Calculated properties

- SiPSe3 (P21/c): DFT-PBE density ρ 3.645 g/cm3, average distance from each atom to its closest neighbor 2.286 angstrom, length of lattice vector a 6.608 angstrom, lattice parameter b 8.298 angstrom, c lattice constant 11.77 angstrom, lattice parameter β (conventional cell) 123.3 degrees
- MnCoPt6 (Pmm2): DFT-PBEsol density ρ 18.59 g/cm3, average distance from each atom to its closest neighbor 2.689 angstrom, length of lattice vector a 4.464 angstrom, lattice parameter b 5.425 angstrom, c lattice constant 4.739 angstrom, average nearest-neighbor distance at the 12-coordinate Pt site 2.728 angstrom
- AlNiZr (P-62m): DFT-PBE density ρ 6.089 g/cm3, average distance from each atom to its closest neighbor 2.587 angstrom, length of lattice vector a 6.882 angstrom, c lattice constant 3.529 angstrom, average nearest-neighbor distance at the 11-coordinate Zr site 2.884 angstrom; vs observed: a = 6.915 Å (X-ray diffraction)
- NbTa5IrPt (Pmm2): DFT-r2SCAN density ρ 16.78 g/cm3, average distance from each atom to its closest neighbor 2.642 angstrom, length of lattice vector a 5.166 angstrom, lattice parameter b 5.166 angstrom, c lattice constant 5.137 angstrom, average nearest-neighbor distance at the 14-coordinate Ta site 2.996 angstrom
- BiNbO6Sr2 (I4/m): DFT-r2SCAN density ρ 6.423 g/cm3, average distance from each atom to its closest neighbor 2.146 angstrom, length of lattice vector a 5.875 angstrom, c lattice constant 8.585 angstrom, average nearest-neighbor distance at the 8-coordinate Sr site 2.776 angstrom
- MoReS4 (P-6m2): rev-vdW-DF2 density ρ 6.321 g/cm3, average distance from each atom to its closest neighbor 2.408 angstrom, length of lattice vector a 3.192 angstrom, c lattice constant 12.22 angstrom, average nearest-neighbor distance at the 3-coordinate S site 2.408 angstrom
- ordered Si0.5Ge0.5 (P6_3/mmc): DFT-PBEsol density ρ 4.756 g/cm3, average distance from each atom to its closest neighbor 2.601 angstrom, length of lattice vector a 3.712 angstrom, c lattice constant 5.894 angstrom, shortest distance between silicon and a neighbouring atom 2.601 angstrom
- GaN6Sc5 (P-3m1): DFT (LDA) density ρ 4.962 g/cm3, average distance from each atom to its closest neighbor 2.188 angstrom, length of lattice vector a 3.114 angstrom, c lattice constant 15.09 angstrom, average nearest-neighbor distance at the 6-coordinate Ga site 2.141 angstrom
- NbSi6TaZr (P2): DFT-r2SCAN density ρ 6.513 g/cm3, average distance from each atom to its closest neighbor 2.592 angstrom, length of lattice vector a 4.843 angstrom, lattice parameter b 6.666 angstrom, c lattice constant 4.844 angstrom, lattice parameter β (conventional cell) 119.5 degrees
- CMoNZr (R3m): DFT-PBE density ρ 7.778 g/cm3, average distance from each atom to its closest neighbor 2.217 angstrom, length of lattice vector a 3.187 angstrom, c lattice constant 15.52 angstrom, average nearest-neighbor distance at the 6-coordinate Mo site 2.224 angstrom
- AgBr6Cs2Y (Fm-3m): DFT-PBEsol density ρ 4.581 g/cm3, average distance from each atom to its closest neighbor 2.994 angstrom, length of lattice vector a 11.10 angstrom, average nearest-neighbor distance at the 6-coordinate Ag site 2.789 angstrom
- Al3Cu2Ni (Fmm2): DFT-r2SCAN density ρ 5.522 g/cm3, average distance from each atom to its closest neighbor 2.394 angstrom, length of lattice vector a 4.636 angstrom, lattice parameter b 8.224 angstrom, c lattice constant 8.415 angstrom, average nearest-neighbor distance at the 13-coordinate Ni site 2.765 angstrom